Calculated properties

Ni<sub>2</sub>TiAl (Fm-3m, no. 225)
functional: rVV10
volume: 12.9 Å^3/atom

beta-lead fluoride
functional: LAK
volume: 17.9 Å^3/atom
measured: volume = 17.38 Å³/atom (diffraction)

Cs<sub>2</sub>Hg<sub>6</sub>S<sub>7</sub> (P4<sub>2</sub>nm, no. 102)
functional: r²SCAN+D3
volume: 27.4 Å^3/atom
measured: volume = 27.62 Å³/atom (215 K, diffraction)

Bi<sub>2</sub>CdS<sub>4</sub> (C2/m, no. 12)
functional: BLYP
volume: 28.7 Å^3/atom

1T-ZrSe2 (P-3m1)
functional: revPBE
remark: it relaxed far from the starting structure
volume: 38.2 Å^3/atom

Li<sub>2</sub>WO<sub>3</sub>(TeO<sub>3</sub>) (P2<sub>1</sub>/c, no. 14)
functional: BLYP
volume: 13.4 Å^3/atom
measured: volume = 12.21 Å³/atom (293 K, diffraction)

Ag<sub>2</sub>VI<sub>3</sub>O<sub>11</sub> (Pbca, no. 61)
functional: PBE0
volume: 14.9 Å^3/atom

KIn(TeO<sub>3</sub>)<sub>2</sub> (Pnma, no. 62)
functional: PBE0
volume: 16.7 Å^3/atom
measured: volume = 16.01 Å³/atom (298 K, diffraction)

L21 Ni<sub>2</sub>NbAl
functional: RPBE
volume: 13.7 Å^3/atom

cubic perovskite KMnF3 (Pm-3m)
functional: r²SCAN+D3
volume: 14.5 Å^3/atom
measured: volume = 14.66 Å³/atom (190 K, diffraction)

hexagonal yttrium orthoaluminate (P6<sub>3</sub>/mmc, no. 194)
functional: r²SCANh
volume: 11.7 Å^3/atom
measured: volume = 12.34 Å³/atom (diffraction)

orthorhombic zinc monoantimonide (Pbca, no. 61)
functional: r²SCANh
volume: 24.4 Å^3/atom
measured: volume = 24.41 Å³/atom (diffraction)

manganese orthosilicate (Mn<sub>2</sub>SiO<sub>4</sub>) (Pnma, no. 62)
functional: AM05
volume: 11.4 Å^3/atom
measured: volume = 11.62 Å³/atom (diffraction)

α-manganese(III) oxide (Pbca, no. 61)
functional: r²SCAN0
volume: 10.3 Å^3/atom
measured: volume = 10.44 Å³/atom (diffraction)

rhodium (Rh)
functional: BLYP
volume: 14.8 Å^3/atom
measured: volume = 13.75 Å³/atom (diffraction)

Fe3Al2Si4 (Cmcm)
functional: r²SCAN+D3
volume: 12.0 Å^3/atom
measured: volume = 12.81 Å³/atom (293 K, diffraction)

red lead (Pb<sub>3</sub>O<sub>4</sub>)
functional: DFT-r2SCAN
volume: 18.8 Å^3/atom
measured: volume = 18.20 Å³/atom (293 K, diffraction)

beta-selenium tetrachloride
functional: HSEsol
volume: 30.8 Å^3/atom
measured: volume = 27.18 Å³/atom (diffraction)

orthorhombic chromium arsenide
functional: HSE06+D3
volume: 16.2 Å^3/atom
measured: volume = 15.57 Å³/atom (diffraction)

spinel manganese thiochromite (Fd-3m, no. 227)
functional: revTPSS
volume: 18.0 Å^3/atom
measured: volume = 18.45 Å³/atom (diffraction)

A15 trimolybdenum silicide (Pm-3n, no. 223)
functional: PBE+D3
volume: 14.3 Å^3/atom
measured: volume = 14.64 Å³/atom (diffraction)

thallium(I) telluride (Tl<sub>2</sub>Te) (C2/c, no. 15)
functional: DFT-PBEsol
volume: 32.0 Å^3/atom
measured: volume = 32.68 Å³/atom (293 K, diffraction)

NaCl-type calcium telluride
functional: BEEF-vdW
volume: 33.6 Å^3/atom
measured: volume = 31.93 Å³/atom (diffraction)

boron suboxide (B<sub>6</sub>O) (R-3m, no. 166)
functional: rev-vdW-DF2
volume: 7.3 Å^3/atom
measured: volume = 7.37 Å³/atom (diffraction)